Computed values

compound & symmetry & case & method & result & expt. \\
\hline
delafossite CoPdO2 & R-3m & - & TM & mean atomic volume 10.3 Å3/atom & - \\
Ca4SeTe3 & Cmmm & - & DFT-HSE06 & theoretical energy gap 2.33 eV & - \\
wurtzite BeO & P63mc & +1% uniaxial strain along [1-100] & CHGNet 0.3.0 (machine-learned potential) & mean atomic volume 7.1 Å3/atom & unstrained BeO (P63mc): volume = 6.90 Å³/atom (diffraction) \\
Ga4GeBi2Se & I-42m & - & DFT-PBEsol & ΔHf -0.06 eV atom⁻¹ & - \\
Al3Os2Ca & P4/mmm & - & DFT-HSE06 & mean atomic volume 16.5 Å3/atom & - \\
Pb4Mg2TeSSe4 & C2/m & - & HISS & theoretical energy gap 1.09 eV & - \\
In2SrS2Se2 & Cccm & - & PET-MAD-S 1.6+D3(BJ) (machine-learned potential) & polycrystalline shear modulus in the Voigt-Reuss-Hill approximation 20.95 GPa; isotropic Young's modulus in the Voigt–Reuss–Hill (VRH) scheme 52.84 GPa; isotropic Poisson ratio (VRH) 0.261; longitudinal sound speed in the polycrystalline material 3.713 km/s; aggregate shear-wave velocity VS 2.111 km/s; Debye temperature (elastic) 232.3 K & - \\
RuW2TiN2 & Imm2 & - & DFT-PBEsol & lowest zone-center optical phonon frequency (negative if imaginary) 102.5 cm-1; electron-phonon coupling constant λ 0.522; electron MFP at 300 K 3.253 nm & - \\
GaInCdSe2Te2 & C2 & [001] axis strained uniaxially by -2.4% & DFT-PBEsol & theoretical direct band gap 0.855 eV & - \\
MgCN2 & R-3m & -1.6% uniaxial strain along [11-20] & DFT-HSE06 & theoretical direct band gap 5.920 eV; ΔE vs. the undeformed cell 1.252 meV/atom; σ_uniaxial (tensile > 0) -2.198 GPa & - \\
Ca3La2 & R-3m & - & DFT-HSE06 & density of states within about 0.2 eV of the Fermi energy 0.932 states/eV per atom & - \\
CrGe & P2_13 & (001) in-plane biaxial strain of +1.5% & HISS & net spin moment 1.96 Bohr magnetons per atom & - \\